Calculated properties

a learned potential, on a structure that the potential relaxed and DFT didn't predicts that BaHo3Ir3 (P4/nmm) has a volume by a learned potential, on a structure that it relaxed and DFT didn't of 23.59 Å³ per atom, a formation energy by a learned potential, on a structure that it relaxed and DFT didn't of -0.660 eV per atom and an energy above rivals by a learned potential, on a structure that it relaxed and DFT didn't of 58 meV per atom.
a learned potential, on a structure that the potential relaxed and DFT didn't predicts that ScMo6S8 (P-1) has a volume by a learned potential, on a structure that it relaxed and DFT didn't of 18.44 Å³ per atom, a formation energy by a learned potential, on a structure that it relaxed and DFT didn't of -0.960 eV per atom and an energy above rivals by a learned potential, on a structure that it relaxed and DFT didn't of 20 meV per atom.
a learned potential, on a structure that the potential relaxed and DFT didn't gives MoGaAl4 (P6322) a volume by a learned potential, on a structure that it relaxed and DFT didn't of 15.23 Å³ per atom, a formation energy by a learned potential, on a structure that it relaxed and DFT didn't of -0.231 eV per atom and an energy above rivals by a learned potential, on a structure that it relaxed and DFT didn't of 4 meV per atom.
a learned potential, on a structure that the potential relaxed and DFT didn't gives NbCuAl₄ (P4/nmm) a volume by a learned potential, on a structure that it relaxed and DFT didn't of 14.87 Å³ per atom, a formation energy by a learned potential, on a structure that it relaxed and DFT didn't of -0.311 eV per atom and an energy above rivals by a learned potential, on a structure that it relaxed and DFT didn't of 59 meV per atom.
a learned potential, on a structure that the potential relaxed and DFT didn't predicts that OsIrAl2Si (I4mm) has a volume by a learned potential, on a structure that it relaxed and DFT didn't of 13.41 Å³ per atom, a formation energy by a learned potential, on a structure that it relaxed and DFT didn't of -0.584 eV per atom and an energy above rivals by a learned potential, on a structure that it relaxed and DFT didn't of 114 meV per atom.
a learned potential, on a structure that the potential relaxed and DFT didn't gives SrPd₅ (P4/mmm) a volume by a learned potential, on a structure that it relaxed and DFT didn't of 16.87 Å³ per atom, a formation energy by a learned potential, on a structure that it relaxed and DFT didn't of -0.221 eV per atom and an energy above rivals by a learned potential, on a structure that it relaxed and DFT didn't of 137 meV per atom. Experimentally, SrPd5 (P6/mmm) has a volume of 18.37 Å³/atom (diffraction).
a learned potential, on a structure that the potential relaxed and DFT didn't predicts that Sm3Sc3RhPd2 (P-62m) has a volume by a learned potential, on a structure that it relaxed and DFT didn't of 22.82 Å³ per atom, a formation energy by a learned potential, on a structure that it relaxed and DFT didn't of -0.618 eV per atom and an energy above rivals by a learned potential, on a structure that it relaxed and DFT didn't of 42 meV per atom.
a learned potential, on a structure that the potential relaxed and DFT didn't predicts that FeTi₆S₈ (Pmma) has a volume by a learned potential, on a structure that it relaxed and DFT didn't of 15.49 Å³ per atom, a formation energy by a learned potential, on a structure that it relaxed and DFT didn't of -1.427 eV per atom and an energy above rivals by a learned potential, on a structure that it relaxed and DFT didn't of 50 meV per atom.